Simulation summary

Calculations on B11 CuTi (+2.25% biaxial strain in the (001) plane) with DFT (PBEsol) yield a volume of 14.2 Å³ per atom. Measurements on unstrained CuTi (P4/nmm) find a volume of 14.22 Å³/atom (diffraction).
Calculations on a nanosheet of SnCdBr6 (on the lattice of ZnSnBr6) with LDA+U (remark: doubtful) yield a mean electron effective mass of 0.79 electron masses.
With DFT (PBEsol), we obtain for InAlN2 in C2 (on the lattice of GaAlN2) a theoretical band gap of 1.86 eV. As measured, Al0.5In0.5N (alloy, wurtzite, P63mc) has an optical gap of 2.56 eV (film, sputtered on sapphire, degenerate n-type 10^20-10^21 cm-3, Burstein-Moss shifted).
With MACE-MPA-0+D3(BJ) (machine-learned potential), we obtain for LiInBr2I2 in P2/m a lowest optical phonon at the zone centre (negative if imaginary) of 57.36 cm⁻¹.
With DFT (PBE), we obtain for AlScGa2O6 in R3 a shear modulus (Hill average) of 88.41 GPa, a Young's modulus (Hill average) of 229.9 GPa, an elastic constant C11 of 348.8 GPa, an elastic constant C12 of 160.2 GPa and an elastic constant C13 of 106.9 GPa.
Calculations on NiP2O6 in P-31m with DFT (PBE) (remark: not the ground state) yield a largest spin moment on one atom of 1.668 μB.
Calculations on MoWN2Br2 in P-6m2 with PBE+D3(BJ) yield a lattice constant a of 3.033 Å, a lattice constant c of 10.91 Å, a density of 8.933 g/cm³ and a mean distance to the nearest neighbour of 2.356 Å.
With DFT (PBE), we obtain for Cr2CuS4 in C2/m (remark: not the ground state) a shortest distance from Cu to another atom of 2.378 Å.